DFT results

Conduction-band electrons in PX-phase lead titanium oxide was studied in r2SCAN with spin–orbit coupling, where its thermopower at 900 K for a doping level of 1e+18 cm⁻³ equals -660 uV/K, its thermopower at 900 K for a doping level of 1e+19 cm⁻³ equals -462 uV/K, its thermopower at 900 K for a doping level of 1e+20 cm⁻³ equals -266 uV/K and its thermopower at 900 K for a doping level of 1e+21 cm⁻³ equals -82 uV/K.
Na5CuO2S in P4/mmm, No. 123 was studied in r2SCAN meta-GGA, where its E_form equals -1.27 eV per atom.
Conduction-band electrons in ordered ZnTe0.5S0.5 in P-4m2, No. 115 was studied in HSE06 with spin–orbit coupling, where its thermopower at 600 K for a doping level of 1e+18 cm⁻³ equals -367 uV/K, its thermopower at 600 K for a doping level of 1e+19 cm⁻³ equals -182 uV/K and its thermopower at 600 K for a doping level of 1e+20 cm⁻³ equals -59 uV/K.
BaSiTe3 in P-1, No. 2 was studied in r2SCAN with spin–orbit coupling (remark: The undoped crystal's own electrons and holes change the coefficient by 10 μV/K or more up to 10¹⁸ per cm³ at 900 K, and the second set's often at heavier doping and lower temperature too. Those values hang on the gap, and on giving electrons and holes the same relaxation time. r2SCAN usually makes a gap too narrow. HSE06 gives these bands a gap of 1.43 eV), where its thermoelectric power of the undoped crystal at 600 K equals 95 uV/K and its thermoelectric power of the undoped crystal at 900 K equals -30 uV/K.
tetragonal cadmium diphosphide was studied in r2SCAN meta-GGA, where its F_vib(50 K) equals 43 meV atom⁻¹, its F_vib(100 K) equals 39 meV atom⁻¹, its F_vib(200 K) equals 23 meV atom⁻¹, its F_vib(298 K) equals -3 meV atom⁻¹, its F_vib(600 K) equals -124 meV atom⁻¹ and its F_vib(1000 K) equals -341 meV atom⁻¹.
Within r2SCAN meta-GGA, Pr2ZrS5 in Pnma, No. 62 (remark: without LO-TO splitting) is found to have a maximum zone-center phonon frequency (no LO-TO splitting) of 337 1/cm.
Hole carriers in AgVF6 in C2/m, No. 12 was studied in r2SCAN with spin–orbit coupling (remark: The undoped crystal's own electrons and holes change the coefficient by 10 μV/K or more up to 10¹⁹ per cm³ at 900 K, and the second set's often at heavier doping and lower temperature too. Those values hang on the gap, and on giving electrons and holes the same relaxation time. r2SCAN usually makes a gap too narrow. HSE06 gives these bands a gap of 2.10 eV), where its peak τ-scaled power factor σS²/τ at 300 K equals 17 ×10¹⁰ W/(m K² s), its peak τ-scaled power factor σS²/τ at 600 K equals 28 ×10¹⁰ W/(m K² s) and its peak τ-scaled power factor σS²/τ at 900 K equals 29 ×10¹⁰ W/(m K² s).
Within HSE06 with spin–orbit coupling, hole carriers in dehydroxylated pyrophyllite (Al2Si4O11) (remark: The holes are so heavy that they may hop rather than move in bands, which the calculation assumes) is found to have a thermopower at 300 K for a doping level of 1e+18 cm⁻³ of 686 uV/K, a thermopower at 300 K for a doping level of 1e+19 cm⁻³ of 488 uV/K, a thermopower at 300 K for a doping level of 1e+20 cm⁻³ of 290 uV/K and a thermopower at 300 K for a doping level of 1e+21 cm⁻³ of 103 uV/K.
YNiIn in P-62m, No. 189 was studied in r2SCAN meta-GGA, where its highest phonon energy ħω_max equals 26 meV.
Ca4SbAsO in I4mm, No. 107 (at 300 kelvin) was studied in r2SCAN meta-GGA, where its cubic-to-harmonic force ratio in percent at classical thermal displacements equals 16, its percentage contribution of four-phonon processes to the scattering of heat-carrying phonons equals 10 and its off-diagonal contribution to lattice thermal conductivity in percent equals 4.
Within r2SCAN with spin–orbit coupling, BaLa2In2S7 in Pbam, No. 55 is found to have an intrinsic a-axis conductivity normalised by the relaxation time τ at 900 K of 9.4e-05 ×10¹⁸ per Ω m s, an intrinsic σ/τ along b at 900 K of 8.9e-05 ×10¹⁸ per Ω m s and an intrinsic c-axis conductivity per unit relaxation time (σc/τ) at T = 900 K of 0.00011 ×10¹⁸ per Ω m s.
Within r2SCAN meta-GGA, CuGaSeS in Cc, No. 9 is found to have a largest electro-optic tensor element rij of 4.10 pm/V, a max. electro-optic FOM (n³r) of 101 pm/V and a largest n³r divided by the dielectric constant along the field of 9.28 pm/V.
BaGa2Ge2O8 in C2/c was studied in r2SCAN meta-GGA, where its electron Fröhlich coupling constant equals 2.75, its polaron binding energy for electrons equals 125 meV, its electron polaron mass equals 0.72 mₑ and its average LO phonon energy equals 44 meV.
Within r2SCAN with spin–orbit coupling, hole carriers in ordered Mg0.5Zn0.5Te in Pmn21, No. 31 is found to have a peak τ-scaled power factor σS²/τ at 300 K of 6.0 ×10¹⁰ W/(m K² s), a peak τ-scaled power factor σS²/τ at 600 K of 17 ×10¹⁰ W/(m K² s) and a peak τ-scaled power factor σS²/τ at 900 K of 29 ×10¹⁰ W/(m K² s).
TiSi2-type RuAl2 was studied in r2SCAN meta-GGA, where its mean phonon frequency equals 275 1/cm, its first-moment Debye temperature equals 528 K, its largest gap in the phonon spectrum equals 0 1/cm, its zero-point energy equals 51.2 meV atom⁻¹ and its cV(298 K) equals 0.413 kJ/(kg K). In the lab, it shows a Debye temperature of 520 K (orthorhombic TiSi2 type, ceramic, from elastic constants, ultrasonic pulse echo).
ordered CaSe0.25S0.75 in P4/mmm, No. 123 was studied in r2SCAN meta-GGA, where its energy above the convex hull equals 10 meV atom⁻¹, its cohesive energy equals 4.88 eV per atom and its mass density equals 2.92 g/cm3.